DFT (r2SCAN) run on Nb7B4C4 (space group Immm, orthorhombic) finished: V/N = 10.9 Å^3/atom [expt.: volume 10.91 Å³/atom (diffraction)]
DFT (r2SCAN) run on DyIr2Si2 (space group I4/mmm), (001) surface finished: surface formation energy = 1.71 J/m^2
DFT (r2SCAN) run on SnAlNb6 (space group Pm-3, cubic), (210)-oriented surface finished: work function Φ = 4.18 eV
DFT (r2SCAN) run on Y5Au2 (space group C2/c), (110) surface finished: work function Φ = 3.01 eV
r2SCANh run on Be2Si2AsP3 (space group C2, monoclinic) finished: calculated direct band gap = 1.87 eV, calculated electronic band gap E_g with SOC included = 1.71 eV, mass per unit volume = 2.93 g/cc, energy above the convex hull of competing phases = 4 meV atom⁻¹
r2SCAN+rVV10 run on Bi3Ca6O (space group Cmc21, orthorhombic) finished: calculated band gap = 0.00 eV
DFT (r2SCAN) run on ZnCd2S3 (space group Imm2, orthorhombic), (132)-oriented surface finished: surface formation energy = 0.48 J/m^2
DFT (r2SCAN) run on AlYCaO4 (space group I4mm, tetragonal) finished: compression modulus = 180 GPa
AMSET without the carriers' screening of phonons (r2SCAN's bands fitted to HSE06's, with spin-orbit coupling) run on In2ZnTeS3 (space group P2/m, monoclinic) finished: AMSET electron drift mobility at T = 600 K = 53 cm²/(V s), n-type PF_max at 600 K calculated with AMSET = 7.5 μW/(cm K²), AMSET-predicted Seebeck coefficient α at 600 K for 10¹⁹ cm⁻³ electron doping = -208 μV K⁻¹, maximum n-type thermoelectric figure of merit at 600 K for an assumed κ_L = 0.22, second-best-axis μ_n at 600 K computed with AMSET = 49 cm²/(V s), polar optical phonon scattering rate of electrons in the pure crystal at 600 K = 111.8 per ps
DFT (r2SCAN) run on isokite (CaMgPO4F) finished: V/N = 11.4 Å^3/atom
the Bethe-Salpeter equation (on r2SCAN's bands) run on Sc2Ti2O7 (space group C2/m) finished: Bethe-Salpeter binding energy E_b of the first singlet exciton = 1.373 eV, singlet–triplet exchange splitting of the lowest exciton = 178.8 meV, energy spacing from the lowest singlet exciton (S_1) to the first nondark one = 0.000 meV
DFT (r2SCAN) run on Mn5O8 (space group C2/m, monoclinic) finished: V/N = 10.3 Å^3/atom [expt.: volume 10.42 Å³/atom (diffraction)]